Calculated properties

[r²SCAN] CaSc4Zn5 (P4/mmm) (remark: metallic, and in good metals electrons carry most of the heat): Pugh's ratio B/G = 1.54, vl = 5.29 km/s, transverse elastic wave velocity vt = 3.12 km/s, mean acoustic wave velocity = 3.46 km/s, θ_Debye = 383 K, minimum phonon thermal conductivity = 0.89 W m-1 K-1
[r²SCAN] Fe5Al4 (I4/mmm) (remark: metallic, and in good metals electrons carry most of the heat): Pugh's ratio B/G = 2.24, vl = 6.29 km/s, transverse elastic wave velocity vt = 3.32 km/s, mean acoustic wave velocity = 3.71 km/s, θ_Debye = 471 K, minimum phonon thermal conductivity = 1.3 W m-1 K-1
[r2SCAN+rVV10] MnSb2N4H8S4 (C2/c): Pugh's ratio B/G = 1.89, vl = 3.97 km/s, transverse elastic wave velocity vt = 2.21 km/s, mean acoustic wave velocity = 2.46 km/s, θ_Debye = 311 K, minimum phonon thermal conductivity = 0.84 W m-1 K-1
[r2SCAN+rVV10] Rb2LiLuBr6 (Fm-3m): Pugh's ratio B/G = 1.79, vl = 3.03 km/s, transverse elastic wave velocity vt = 1.71 km/s, mean acoustic wave velocity = 1.91 km/s, θ_Debye = 180 K, minimum phonon thermal conductivity = 0.36 W m-1 K-1
[r2SCAN+rVV10] TiSe3 (P21/m): Pugh's ratio B/G = 1.69, vl = 3.56 km/s, transverse elastic wave velocity vt = 2.05 km/s, mean acoustic wave velocity = 2.27 km/s, θ_Debye = 243 K, minimum phonon thermal conductivity = 0.55 W m-1 K-1
[r2SCAN+rVV10] 1T-TiSe2 (P-3m1): Pugh's ratio B/G = 1.46, vl = 3.69 km/s, transverse elastic wave velocity vt = 2.21 km/s, mean acoustic wave velocity = 2.44 km/s, θ_Debye = 260 K, minimum phonon thermal conductivity = 0.57 W m-1 K-1 [measured: Debye temperature 244 K (hexagonal layered, charge density wave state, ceramic, calorimetric, low-temperature heat capacity fit)]
[r²SCAN] TiAgB (P-3m1) (remark: metallic, and in good metals electrons carry most of the heat): Pugh's ratio B/G = 1.74, vl = 5.91 km/s, transverse elastic wave velocity vt = 3.37 km/s, mean acoustic wave velocity = 3.75 km/s, θ_Debye = 473 K, minimum phonon thermal conductivity = 1.3 W m-1 K-1
[r2SCAN+U] Zn2Fe(PO4)2 (P-1): Pugh's ratio B/G = 4.08, vl = 6.34 km/s, transverse elastic wave velocity vt = 2.73 km/s, mean acoustic wave velocity = 3.08 km/s, θ_Debye = 399 K, minimum phonon thermal conductivity = 1.2 W m-1 K-1
[r²SCAN] Ti3Zn5 (Cmmm) (remark: metallic, and in good metals electrons carry most of the heat): Pugh's ratio B/G = 2.16, vl = 5.21 km/s, transverse elastic wave velocity vt = 2.79 km/s, mean acoustic wave velocity = 3.12 km/s, θ_Debye = 375 K, minimum phonon thermal conductivity = 0.98 W m-1 K-1
[r²SCAN] SrRhRuO6 (P312): Pugh's ratio B/G = 2.53, vl = 5.44 km/s, transverse elastic wave velocity vt = 2.77 km/s, mean acoustic wave velocity = 3.10 km/s, θ_Debye = 386 K, minimum phonon thermal conductivity = 1.1 W m-1 K-1
[r²SCAN] Zr2W3Si4 (P21/c) (remark: metallic, and in good metals electrons carry most of the heat): Pugh's ratio B/G = 2.03, vl = 5.92 km/s, transverse elastic wave velocity vt = 3.23 km/s, mean acoustic wave velocity = 3.60 km/s, θ_Debye = 429 K, minimum phonon thermal conductivity = 1.1 W m-1 K-1
[r²SCAN] Ba2Zn3AlSn4 (P-4m2) (remark: metallic, and in good metals electrons carry most of the heat): Pugh's ratio B/G = 1.73, vl = 3.79 km/s, transverse elastic wave velocity vt = 2.16 km/s, mean acoustic wave velocity = 2.40 km/s, θ_Debye = 242 K, minimum phonon thermal conductivity = 0.51 W m-1 K-1
[r²SCAN] PbHfS3 (Pnma): Pugh's ratio B/G = 1.56, vl = 3.01 km/s, transverse elastic wave velocity vt = 1.77 km/s, mean acoustic wave velocity = 1.96 km/s, θ_Debye = 202 K, minimum phonon thermal conductivity = 0.43 W m-1 K-1
[r²SCAN] monoclinic HfO2: Pugh's ratio B/G = 2.00, vl = 5.84 km/s, transverse elastic wave velocity vt = 3.20 km/s, mean acoustic wave velocity = 3.56 km/s, θ_Debye = 470 K, minimum phonon thermal conductivity = 1.3 W m-1 K-1 [measured: Debye temperature 484 K (polycrystal, from elastic constants, from sonic-resonance elastic moduli)]
[r²SCAN] LiYCr2O8 (I-4m2): Pugh's ratio B/G = 2.64, vl = 6.01 km/s, transverse elastic wave velocity vt = 3.02 km/s, mean acoustic wave velocity = 3.38 km/s, θ_Debye = 432 K, minimum phonon thermal conductivity = 1.2 W m-1 K-1
[r²SCAN] CaCu3Al2 (Cmmm) (remark: metallic, and in good metals electrons carry most of the heat): Pugh's ratio B/G = 1.70, vl = 5.85 km/s, transverse elastic wave velocity vt = 3.35 km/s, mean acoustic wave velocity = 3.73 km/s, θ_Debye = 440 K, minimum phonon thermal conductivity = 1.1 W m-1 K-1
[r²SCAN] CrMnB4 (P6/mmm) (remark: metallic, and in good metals electrons carry most of the heat): Pugh's ratio B/G = 1.19, vl = 9.18 km/s, transverse elastic wave velocity vt = 5.78 km/s, mean acoustic wave velocity = 6.36 km/s, θ_Debye = 952 K, minimum phonon thermal conductivity = 2.9 W m-1 K-1
[r2SCAN+U] Cr-jarosite KCr3(SO4)2(OH)6: Pugh's ratio B/G = 1.32, vl = 6.08 km/s, transverse elastic wave velocity vt = 3.73 km/s, mean acoustic wave velocity = 4.12 km/s, θ_Debye = 569 K, minimum phonon thermal conductivity = 1.6 W m-1 K-1
[r²SCAN] LaAgMo2O8 (I-4): Pugh's ratio B/G = 2.92, vl = 4.60 km/s, transverse elastic wave velocity vt = 2.23 km/s, mean acoustic wave velocity = 2.50 km/s, θ_Debye = 310 K, minimum phonon thermal conductivity = 0.87 W m-1 K-1
[r²SCAN] ScCoSi3 (Cmmm) (remark: metallic, and in good metals electrons carry most of the heat): Pugh's ratio B/G = 1.74, vl = 7.68 km/s, transverse elastic wave velocity vt = 4.38 km/s, mean acoustic wave velocity = 4.86 km/s, θ_Debye = 586 K, minimum phonon thermal conductivity = 1.5 W m-1 K-1
[r2SCAN+rVV10] Zr3Te2 (I4/mmm) (remark: metallic, and in good metals electrons carry most of the heat): Pugh's ratio B/G = 1.40, vl = 3.88 km/s, transverse elastic wave velocity vt = 2.35 km/s, mean acoustic wave velocity = 2.59 km/s, θ_Debye = 262 K, minimum phonon thermal conductivity = 0.55 W m-1 K-1
[r2SCAN+rVV10] Bi2CuSnSe5 (Cmc21) (remark: metallic, and in good metals electrons carry most of the heat): Pugh's ratio B/G = 2.01, vl = 2.93 km/s, transverse elastic wave velocity vt = 1.60 km/s, mean acoustic wave velocity = 1.79 km/s, θ_Debye = 180 K, minimum phonon thermal conductivity = 0.39 W m-1 K-1
[r2SCAN+rVV10] Tl9SmTe6 (I4/m): Pugh's ratio B/G = 1.92, vl = 2.44 km/s, transverse elastic wave velocity vt = 1.35 km/s, mean acoustic wave velocity = 1.51 km/s, θ_Debye = 140 K, minimum phonon thermal conductivity = 0.28 W m-1 K-1
[r²SCAN] Rb2Be(SO4)2·2H2O (P21/c): Pugh's ratio B/G = 2.15, vl = 4.10 km/s, transverse elastic wave velocity vt = 2.19 km/s, mean acoustic wave velocity = 2.45 km/s, θ_Debye = 309 K, minimum phonon thermal conductivity = 0.85 W m-1 K-1
[r²SCAN] NbNiGa (F-43m): Pugh's ratio B/G = 1.84, vl = 6.11 km/s, transverse elastic wave velocity vt = 3.43 km/s, mean acoustic wave velocity = 3.82 km/s, θ_Debye = 455 K, minimum phonon thermal conductivity = 1.2 W m-1 K-1
[r²SCAN] Mg3NbRh4 (Pmmm) (remark: metallic, and in good metals electrons carry most of the heat): Pugh's ratio B/G = 2.04, vl = 5.47 km/s, transverse elastic wave velocity vt = 2.98 km/s, mean acoustic wave velocity = 3.32 km/s, θ_Debye = 400 K, minimum phonon thermal conductivity = 1.0 W m-1 K-1
[r²SCAN] BaAu4Ge2 (C2/m) (remark: metallic, and in good metals electrons carry most of the heat): Pugh's ratio B/G = 3.54, vl = 2.98 km/s, transverse elastic wave velocity vt = 1.35 km/s, mean acoustic wave velocity = 1.52 km/s, θ_Debye = 160 K, minimum phonon thermal conductivity = 0.39 W m-1 K-1
[r2SCAN+rVV10] CsBaTaS4 (P21/m): Pugh's ratio B/G = 2.20, vl = 2.24 km/s, transverse elastic wave velocity vt = 1.19 km/s, mean acoustic wave velocity = 1.33 km/s, θ_Debye = 124 K, minimum phonon thermal conductivity = 0.25 W m-1 K-1
[r²SCAN] PdAu3Zn (P-1) (remark: metallic, and in good metals electrons carry most of the heat): Pugh's ratio B/G = 7.50, vl = 3.38 km/s, transverse elastic wave velocity vt = 1.14 km/s, mean acoustic wave velocity = 1.29 km/s, θ_Debye = 152 K, minimum phonon thermal conductivity = 0.49 W m-1 K-1
[r²SCAN] V6PdGa (Pm-3) (remark: metallic, and in good metals electrons carry most of the heat): Pugh's ratio B/G = 1.86, vl = 6.09 km/s, transverse elastic wave velocity vt = 3.41 km/s, mean acoustic wave velocity = 3.79 km/s, θ_Debye = 471 K, minimum phonon thermal conductivity = 1.2 W m-1 K-1
[r²SCAN] Sr3Rh2 (Cmmm) (remark: metallic, and in good metals electrons carry most of the heat): Pugh's ratio B/G = 1.93, vl = 3.44 km/s, transverse elastic wave velocity vt = 1.90 km/s, mean acoustic wave velocity = 2.12 km/s, θ_Debye = 198 K, minimum phonon thermal conductivity = 0.40 W m-1 K-1
[r2SCAN+rVV10] SrInSnBi (Pmmm) (remark: metallic, and in good metals electrons carry most of the heat): Pugh's ratio B/G = 2.19, vl = 3.03 km/s, transverse elastic wave velocity vt = 1.62 km/s, mean acoustic wave velocity = 1.81 km/s, θ_Debye = 174 K, minimum phonon thermal conductivity = 0.37 W m-1 K-1